Computed values

Ag2ZnGeTe4 in I-4, temperature: 300
functional: Boltzmann equation in PET-MAD, on a structure that the potential relaxed and DFT didn't
directionally averaged lattice contribution to the thermal conductivity at room temperature (MLFF + BTE): 1.82 W/m·K
κph at room temperature along the most thermally conductive direction, from the BTE using a machine learning potential (MLP): 1.89 W/m·K
min. principal κL (300 K, BTE, MLIP): 1.79 W/m·K
ratio of κL along the most conductive direction to that along the least conductive at room temperature (Boltzmann transport, ML interatomic potential): 1.05
mean lattice contribution to the thermal conductivity at room temperature with all elements monoisotopic (Boltzmann equation, machine-learnt potential): 1.84 W/m·K
average fractional linewidth Γ/ω at room temperature from the phonon BTE with an ML potential: 2.84 %

Rb2BaOsO6 in R-3
functional: r²SCAN
rigidity modulus: 21 GPa
Young's modulus (Y): 56 GPa

Heusler Ni2HfGa (110) surface
functional: RPBE
remark: on (110), next to Hf and Ni
final-state energy EFS for NH3 dissociation (adjacent fragments, RPBE): -1.39 eV

body-centered tetragonal Li3BN2
functional: r²SCAN
hydrogenic donor binding energy: 158.2 meV
effective donor Bohr radius aD: 3.8 Å
static dielectric constant for point-charge screening: 13.0

GeMo4S8 in F-43m
functional: r²SCAN+rVV10
magnetic moment per atom: 0.0 μB/atom

FeAlTiO5 in C2/m
functional: r²SCAN+U
largest atomic magnetic moment: 3.81 Bohr magnetons
saturation magnetisation μ_0M_s: 0.00 T
energy gain of the FM state over the most stable alternative spin configuration: -58 meV per magnetic atom

AgAuAl2O4 in P-6m2
functional: r²SCAN
ΔHf: -2.1 eV atom⁻¹

Sc4V23FeGe24 in C2
functional: r²SCAN
ΔHf: -0.5 eV atom⁻¹

Ag2CdIn in Pmm2
functional: r²SCAN
rigidity modulus: 27 GPa
Young's modulus (Y): 74 GPa

Li3ScO3 in P-31m
functional: r²SCAN
ΔHf: -2.6 eV atom⁻¹

MgZrAl2 (111) surface in P4/mmm
functional: r²SCAN
work function Φ: 4.3 eV

Ti3ZnN in Cmcm, interstitial He
functional: r²SCAN
He binding energy (one added atom): -2.68 eV
partial atomic volume of a single added He atom: 4.8 Å3
net cell magnetic moment change ΔM for one added He atom: 0.00 Bohr magnetons

rutile TiO2 in P42/mnm, interstitial Co
functional: r²SCAN
remark: may include the filling of a band
Co binding energy (one added atom): -1.63 eV

Sr2Ni9Ga (101) surface in Cmmm
functional: r²SCAN
surface formation energy: 1.5 J m⁻²

LuAlO3 perovskite, interstitial Mg atom
functional: r²SCAN, against HSE06's band edges
donor CTL below the CB minimum: 1.07 eV
acceptor level above the VBM: 6.89 eV
deepest defect level measured from the nearest band edge: 1.83 eV

MnGe(BO3)2 in R-3
functional: r²SCAN+U
largest atomic magnetic moment: 4.33 Bohr magnetons
saturation magnetisation μ_0M_s: 0.00 T
energy gain of the FM state over the most stable alternative spin configuration: -1 meV per magnetic atom

PbTeSe3 in P21/c
functional: r²SCANh
volume: 32 Å³ per atom

Sr23Ni24VO72 in P1
functional: r²SCAN+U
remark: the magnetic order is undecided
magnetic moment per atom: 0.0 μB/atom

ZrPd6Zn in P4/mmm
functional: r²SCAN
ρ_calc: 10.77 g cm⁻³
energy relative to competing phases: 10 meV per atom
cohesive energy Ec: 4.59 eV atom⁻¹
electronic density of states at the Fermi level N(EF): 0.52 per eV per atom

Sr14Sn3As12 in R3
functional: r²SCAN
volume: 30 Å³ per atom

B2 HfRu
functional: r²SCAN+rVV10
volume: 17 Å³ per atom
experimental value: volume = 16.90 Å³/atom (diffraction)

Zr3Te2 in I4/mmm
functional: r²SCAN+D4
rigidity modulus: 34 GPa
Young's modulus (Y): 81 GPa

CdI2-type SiS2 (0001) surface
functional: rev-vdW-DF2
ionization potential: 6.6 eV

Ca2WO5 (101) surface in Pnma
functional: band alignment in G0W0 (on r²SCAN's bands)
remark: the crystal distorts in a learned potential
IP (G0W0): 7.14 eV
EA (G0W0): 2.41 eV